| crystal | space group | case | experiment | functional | remark | result |
|---|---|---|---|---|---|---|
| InLiTe | Pnma | - | - | LDA | - | mh* (harmonic average over directions) 0.327 m₀ |
| InGa5P3As3 | Cm | under biaxial strain of -0.75% in the (001) plane | - | PBEsol | - | mh* (harmonic average over directions) 0.157 m₀; strain energy Es 1.175 meV per atom; mean in-plane stress (negative in compression) -1.052 GPa |
| LiNbO3-type MgTiO3 | R3c | - | - | r2SCAN+rVV10 | - | mh* (harmonic average over directions) 1.880 m₀; GH 92.54 GPa; Young's modulus (Voigt–Reuss–Hill average) 237.3 GPa; single-crystal elastic constant C11 339.7 GPa; single-crystal elastic constant C12 133.5 GPa |
| Sr2GaSbO6 | P4/mbm | - | - | vdW-DF-cx | - | mh* (harmonic average over directions) 1.352 m₀ |
| CdZn4SSe4 | Imm2 | - | - | PBEsol | - | mh* (harmonic average over directions) 0.242 m₀ |
| Ga3AlP3As | R3m | under biaxial strain of -1.5% in the (11-20) plane | - | PBEsol | - | mh* (harmonic average over directions) 0.242 m₀; strain energy Es 5.386 meV per atom; mean in-plane stress (negative in compression) -2.688 GPa |
| MoWTe4 | C2/m | -1% axial strain in the [010] direction | - | rVV10 | doubtful | mh* (harmonic average over directions) 1.504 m₀ |
| Cs2LiInCl4 | P4mm | on the lattice of Cs2LiAgCl4 | - | PBEsol | doubtful | mh* (harmonic average over directions) 1.175 m₀ |
| GeCr2SiTe6 | R3 | - | - | revPBE | - | mh* (harmonic average over directions) 0.777 m₀; largest on-site spin moment 2.922 μB |
| W3MoS8 | P-6m2 | external pressure of 1.5 GPa | - | GFN1-xTB (tight binding) | - | mh* (harmonic average over directions) 0.644 m₀ |
| zinc-blende CuCl | F-43m | - | hole mass 2 m_e (from emission band temperature shift, exciton-electron collision emission) | PBEsol | - | mh* (harmonic average over directions) 0.698 m₀ |
| Cd2As2O7 | C2/m | with the lattice vectors of Mg2As2O7 | - | PBEsol | - | mh* (harmonic average over directions) 1.501 m₀ |
| GaAlP2 | P3m1 | +1.6% uniaxial strain along [0001], other dimensions held | - | BLYP | - | mh* (harmonic average over directions) 0.257 m₀ |
| HfSiC2 | R3m | - | - | PBE | doubtful | mh* (harmonic average over directions) 1.299 m₀ |
| WS2 | P6_3/mmc | sheared by +4.5% between the [11-20] and [0001] axes | WS2 (single layer, P63/mmc): hole mass 0.39 m_e (monolayer, film, 300 K, parabolic fit of ARPES bands) | PBE+D3(BJ) | - | mh* (harmonic average over directions) 0.634 m₀; strain energy Es 2.268 meV per atom; σ_shear 0.862 GPa |
| Al2Ga2PAs3 | R3m | - | - | PBEsol | - | mh* (harmonic average over directions) 0.162 m₀ |
| RbCuTiN2 | P-4m2 | +3% axial strain in the [100] direction | - | r²SCAN | - | mh* (harmonic average over directions) 1.234 m₀; strain energy Es 6.677 meV per atom; tension-positive uniaxial stress 4.392 GPa |
| CsCu2Br3 | Cmcm | -1% axial strain in the [010] direction | - | GLLB-SC | - | mh* (harmonic average over directions) 1.558 m₀ |
| 27R-SiC | - | under biaxial strain of +3% in the (0001) plane | unstrained SiC (α, hexagonal, P63mc): hole mass 1 m_e | PBEsol | - | mh* (harmonic average over directions) 0.520 m₀; strain energy Es 32.32 meV per atom; mean in-plane stress (negative in compression) 15.79 GPa |
| Mg3H4O5 | P-3m1 | +2.4% uniaxial strain along [1-100], other dimensions held | - | PBEsol+D3 | - | mh* (harmonic average over directions) 1.186 m₀ |
| In3GaSe3S | P3m1 | (0001) biaxial strain, ε∥ = +1%, ε⊥ = 0 | - | GLLB-SC | - | mh* (harmonic average over directions) 0.220 m₀ |
| alpha-NaS | - | +3% axial strain in the [11-20] direction | - | LDA | - | mh* (harmonic average over directions) 0.970 m₀ |
| Hf3ZrO8 | I-42m | - | - | LDA | doubtful | mh* (harmonic average over directions) 1.264 m₀ |
| ZrSnS4 | P-3m1 | - | - | LDA | - | mh* (harmonic average over directions) 0.718 m₀ |